First-principles data

compound  space group  case  theory  result  experiment
tetragonal Zr2FeNiSb2  I-42d, No. 122  -  r²SCAN+rVV10  density 8.02 g/cm³; energy above competing phases -43 meV/atom; cohesive energy 5.26 eV/atom  -
cubic Li2NiGe  F-43m, No. 216  -  DFT-r2SCAN  density 5.00 g/cm³; cohesive energy 3.27 eV/atom; states at Fermi level 0.41 per eV per atom  -
pyrargyrite Ag3SbS3  R3c  -  DFT-HSE06  calculated least direct gap 2.14 eV  -
trigonal Y2Mg3N4  P3m1, No. 156  -  DFT-r2SCAN  formation energy -1.32 eV per atom  -
tetragonal KMn2AsTe  I4mm, No. 107  -  r²SCAN+rVV10  density 4.51 g/cm³; cohesive energy 3.43 eV/atom  -
zircon-type LuPO4  I41/amd  -  GW (G0W0 from r²SCAN)  calculated band gap 9.22 eV  band gap = 8.3 eV
monoclinic TiMoF6  P21/c, No. 14  -  r²SCAN+U  spin polarisation of a current along its best direction 0.0 %; largest altermagnetic splitting 0.00 eV; mean altermagnetic splitting 0.000 eV; lead of the best altermagnetic order over the best other -2.4 meV per magnetic atom  -
monoclinic Ca4BiBr5  C2/m, No. 12  -  r²SCAN+rVV10  formation energy -1.98 eV per atom  -
cubic LiGdSn  F-43m, No. 216  -  DFT-PBE  volume 24.4 Å³ per atom  -
perovskite LaWN3  -  -  r²SCANh  calculated least direct gap 2.31 eV; density 9.38 g/cm³; energy above competing phases -86 meV/atom  smallest direct gap = 2.2 eV (powder)
tetragonal MnZnAs  P4/nmm, No. 129  -  DFT-r2SCAN  density 6.70 g/cm³; cohesive energy 2.65 eV/atom; states at Fermi level 0.35 per eV per atom  -
cubic LiCaSb  F-43m, No. 216  -  DFT-r2SCAN  density 3.13 g/cm³; energy above competing phases 113 meV/atom; cohesive energy 3.07 eV/atom  -
tetragonal SrThF6  I41/a, No. 88  -  r²SCAN+rVV10  formation energy -4.20 eV per atom  -
monoclinic Cu3(SeO3)2Cl2  C2/m, No. 12  -  r²SCAN+rVV10  density 4.39 g/cm³; energy above competing phases 0 meV/atom; cohesive energy 3.71 eV/atom  -
cubic Co3AuN  Pm-3m, No. 221  -  DFT-r2SCAN  largest atomic moment 1.62 μB; magnetisation 1.06 T; size of the spin polarisation at Fermi level 54 %; lead of parallel spins over the best other order 65 meV per magnetic atom  -
Li2Hf4O9  C2/m  -  DFT-HSE06  calculated least direct gap 4.52 eV; density 9.06 g/cm³; energy above competing phases 147 meV/atom  -
tetragonal Sr2FeAlO6  P4/mmm, No. 123  -  DFT-r2SCAN  net magnetic moment 0.00 μB per atom  -
CoMnO3  R-3  -  r²SCAN+U  lead of parallel spins with both orders on one structure -55.9 meV per magnetic atom; change of the lead of parallel spins for each 1% more volume 3.80 meV per magnetic atom; excess volume of parallel spins over the opposed order 1.21 %; size of the moments with parallel spins over that in the opposed order 1.03; size of the change in the lead of parallel spins for 1% more volume 3.80 meV per magnetic atom; size of the change of volume that would bring the two orders level 13.8 %  -
rhombohedral Ni4CuAl8  R-3m, No. 166  -  DFT-r2SCAN  net magnetic moment 0.00 μB per atom  -
trigonal Cs3As5O9  P31m, No. 157  -  DFT-PBE  net magnetic moment 0.00 μB per atom  -
rhombohedral NaEu(CO3)2  R-3, No. 148  U: 5, valence: 3  r²SCAN+U, with Eu³⁺ and U = 5 eV  position of the highest filled 4f level by r2SCAN+U -4.3 eV; position of the lowest empty 4f level by r2SCAN+U 1.4 eV  -
Lu2GaGe2  P4/mbm  -  DFT-r2SCAN  volume 20.2 Å³ per atom  -
monoclinic CoAlO3  P21/c, No. 14  -  r²SCAN+U  formation energy -2.28 eV per atom  -
monoclinic Hg3Te2Br2  C2, No. 5  -  r²SCAN with spin-orbit coupling  spin splitting at the valence edge in r2SCAN 5 meV; Rashba coefficient of the valence edge in r2SCAN 0.18 eV Å; share of the valence edge's spins on one axis in r2SCAN 75 %; overall share of the valence edge's spins on one axis in r2SCAN 71 %; spin splitting at the conduction edge in r2SCAN 14 meV  -